Formula; Symmetry; Case; Method; Remark; Result; measured
BiTaO2Se2; Cmmm; -; PBE; -; enthalpy of formation -1.10 eV atom⁻¹; -
orthorhombic NaFeHf2O6; Amm2, No. 38; -; CHGNet 0.3.0 (machine-learned potential); not the ground state; B_0 133 GPa; -
cubic perovskite SrZrO3; -; -; CHGNet 0.3.0 (machine-learned potential); -; B_0 149 GPa; SrZrO3 (Pnma): bulk modulus = 157 GPa (powder, quoted from McKnight et al. and Knight and Bull)
CsCl-type HfOs; -; -; rev-vdW-DF2; -; volume 16.9 Å³ per atom; volume = 16.99 Å³/atom (diffraction)
trigonal MgCdZn8Se10; P3m1, No. 156; (10-10) in-plane biaxial strain of +3%; HSE06@PBE; -; calculated E_g 1.56 eV; -
hexagonal SiSn; P6_3mc, No. 186; (0001) in-plane biaxial strain of -0.5%; PBE; -; "a 4.255 angstrom; cell length c 7.054 angstrom; density 4.409 g/cm^3; mean NN distance 2.614 angstrom; shortest Si–X distance (X in the first shell) 2.614 angstrom; longest Si bond length in the first coordination shell 2.634 angstrom"; -
tetragonal TaSbSe5; I4mm, No. 107; -; rSCAN; -; density of electronic states g(E) within roughly 0.2 eV on either side of the Fermi level 0.424 states/eV per atom; -
hexagonal In2GaAlO6; P-6m2, No. 187; -; PW91; doubtful: it includes the strain energy of another functional's geometry; enthalpy of formation -1.99 eV atom⁻¹; -
TiIrAl2; I4/mmm; -; SevenNet-0 (machine-learned potential); doubtful; "Voigt–Reuss–Hill shear modulus 16.39 GPa; E_VRH 47.69 GPa; Poisson's ratio from the Hill-averaged bulk and shear moduli 0.455"; -
hexagonal InNbC2; P6_3mc, No. 186; (0001) in-plane biaxial strain of -3%; PBEsol; -; "a 3.456 angstrom; cell length c 11.31 angstrom; density 6.583 g/cm^3; mean NN distance 2.033 angstrom; shortest In–X distance (X in the first shell) 2.163 angstrom; longest In bond length in the first coordination shell 2.277 angstrom"; -
CoNiCu2; P4mm; -2.4% biaxial strain in the (001) plane; PBEsol; -; "density of electronic states g(E) within roughly 0.2 eV on either side of the Fermi level 0.719 states/eV per atom; mean Fermi velocity ⟨v_F⟩ 3.536 10⁵ m/s; spin polarization near E_F -46.57 %; largest atomic spin magnetic moment 1.538 Bohr magnetons"; -
cubic Fe3AlSi; Pm-3m, No. 221; -; PBEsol; -; volume 14.0 Å³ per atom; -
orthorhombic SbFeCTe; Pmn2_1, No. 31; at the lattice parameters of RuFeCTe; revPBE; -; "density of electronic states g(E) within roughly 0.2 eV on either side of the Fermi level 0.460 states/eV per atom; largest atomic spin magnetic moment 0.519 Bohr magnetons"; -
trigonal Mo2Pt3; P-3m1, No. 164; -; r²SCAN; -; calculated E_g 0.00 eV; -
trigonal YSc2N3; P-3m1, No. 164; ε_[0001] = +1%, uniaxial; PBE; doubtful: the gap is so narrow that the bands may be crossed or inverted; calculated min. direct gap 0.764 eV; -
orthorhombic Rb2Pd3Se4; Fddd, No. 70; (001) in-plane biaxial strain of +0.75%; MACE-MPA-0+D3(BJ) (machine-learned potential); -; "strain energy per atom 0.495 meV per atom; direction-averaged in-plane stress σ_ip (positive for tension) 0.399 GPa"; -
Ba2TaZrO6; P4/mmm; at 7.5 GPa; CHGNet 0.3.0 (machine-learned potential); -; volume 14.0 Å³ per atom; -
cubic TiWCo4; F-43m, No. 216; (111) in-plane biaxial strain of +1.5%; EAM (force field); -; volume 13.2 Å³ per atom; -
monoclinic NiCoB2; P2_1/m, No. 11; ε = -1.5% along [100], all other strain components zero; vdW-DF; -; density of electronic states g(E) within roughly 0.2 eV on either side of the Fermi level 0.481 states/eV per atom; -
NbP; I41md; -; optB88-vdW; -; wavenumber of the lowest-lying optical phonon at the Brillouin zone centre (negative if imaginary) 174.3 cm⁻¹; -
orthorhombic PtPdSi2; Pmn2_1, No. 31; ε_[100] = -4.5%, uniaxial; SCAN; -; calculated E_g 0.00 eV; -
alpha-Bi2O3; P2_1/c, No. 14; (010) in-plane biaxial strain of -3%; r²SCAN; -; volume 16.2 Å³ per atom; unstrained Bi2O3 (P21/c): volume = 16.51 Å³/atom (diffraction)
hexagonal ReSSe; P-6m2, No. 187; -; PBE; -; density of electronic states g(E) within roughly 0.2 eV on either side of the Fermi level 0.823 states/eV per atom; -
monoclinic CaZn3O4; C2/m, No. 12; -; LDA; -; "density 6.120 g/cm^3; mean NN distance 2.091 angstrom; a 10.07 angstrom; lattice parameter b 3.080 angstrom; cell length c 5.326 angstrom; angle β between the conventional lattice vectors a and c 99.68 deg"; -